First-principles data

NiZn2O4 [Imma], -2.25% biaxial strain in the (010) plane
functional: MS-PBEl
remark: doubtful: the average over energy may be far from the value at the Fermi level itself, and can even change the other way
DOS near EF (about ±0.4 eV): 0.323 states/eV per atom

HgBrI [Cmc21], at 2 GPa
functional: DD-RSH-CAM
strong optical absorption onset E_onset at 10 μm⁻¹: 3.920 eV
reflectance (589 nm): 16.04 %
refractive index at a wavelength of 589 nm: 2.336
589 nm extinction coefficient: 0.000
refractive index at a wavelength of 193 nm: 2.798
193 nm extinction coefficient: 1.302

NbMoMgC [P-3m1], on the lattice of NbMoInC
functional: HSE06
calculated band gap Eg: 0.00 eV

MnFe3In4 [P4/mmm]
functional: PBEsol
volumetric mass density: 8.937 g/cm3
average first-shell bond length around the In site: 2.914 Å

MgZrSi2O7 [C2]
functional: HLE16
harmonic mean of the directional hole effective masses: 3.433 m₀

4H-SnS2, +2% uniaxial strain along [11-20], other dimensions held
functional: HSE06+D3
calculated band gap Eg: 2.19 eV
measured: unstrained SnS2 (4-layer polytype, P63mc): band gap 2.22 eV (optical absorption)

Co7Sn [Fm-3m], +2.4% uniaxial strain along [110]
functional: MACE-MPA-0 (machine-learned potential)
average volume per atom: 12.1 A^3/atom

W3ZrS7Te [P3m1]
functional: HSE06+D3(BJ)
remark: doubtful: the average over energy may be far from the value at the Fermi level itself, and can even change the other way
DOS near EF (about ±0.4 eV): 0.105 states/eV per atom